Computed values

Q: What does HSE03 give for K2CuSbCl6 (space group Fm-3m, #225) (using the K2CuSbBr6 cell parameters)?
A: The calculated lowest direct bandgap is 2.675 eV.

Q: What does GGA-PBEsol give for Li3VTe3S (space group R3m, #160)?
A: The calculated lowest direct bandgap is 1.218 eV.

Task: estimate the AM05 result for GaLuO3 (space group R3c, #161).
Answer: calculated lowest direct bandgap 3.376 eV

Task: estimate the GGA-PBE result for ordered CaAl0.25Ga0.75SiH (space group P3m1, #156) (remark: doubtful: the gap is so narrow that the bands may be crossed or inverted).
Answer: calculated lowest direct bandgap 0.919 eV

Task: estimate the HSE06@PBE result for ordered In0.25Ga0.75Se0.625S0.375 (space group P3m1, #156) (under an applied pressure of 1.5 GPa).
Answer: calculated lowest direct bandgap 1.500 eV

Q: What does GGA-PBEsol give for CdZn2O3 (space group I-4m2, #119) ((001) in-plane biaxial strain of +0.75%) (remark: doubtful: the gap is so narrow that the bands may be crossed or inverted)?
A: The calculated lowest direct bandgap is 0.089 eV.

Task: estimate the GGA-PBE result for ScPb2NbO6 (space group Amm2) (-4.5% biaxial strain in the (100) plane).
Answer: calculated lowest direct bandgap 2.678 eV
Experimentally, unstrained ScPb2NbO6 (alloy, Pm-3m) has a band gap of 3.2 eV (optical absorption edge).

Task: estimate the HSE result for ordered GeZr0.5Ti0.5O3 (space group I4mm, #107) (under an applied pressure of 10 GPa).
Answer: calculated lowest direct bandgap 3.269 eV

Q: What does HSE06@PBE give for Ge2Si3C5 (space group P3m1) (-3% biaxial strain in the (0001) plane)?
A: The calculated lowest direct bandgap is 4.189 eV.

Q: What does LAK give for Bi2WO6 (space group Aea2) (+1.6% uniaxial strain along [001])?
A: The calculated lowest direct bandgap is 2.447 eV.

Q: What does GLLB-SC give for an atomically thin sheet of mercuric bromide (HgBr2)?
A: The calculated lowest direct bandgap is 3.866 eV.

Q: What does HSE give for ordered GeS1.75Se0.25 (space group P3m1, #156) (remark: doubtful: the step to a band edge, which was taken from another method's bands, may not hold here)?
A: The calculated lowest direct bandgap is 1.212 eV.